DFT results

PBE predicts that the (110) facet of AlSb (8.7 Å film) has a calculated band gap of 0.73 eV. When bulk AlSb (zincblende, F-43m) is measured, the band gap is 1.6 eV (0 K). LDA gives the (001) surface of rock-salt AgCl [Fm-3m] (14.0 Å film) a calculated band gap of 0.65 eV. Measurements on bulk AgCl (Fm-3m) find a band gap of 3.0 eV.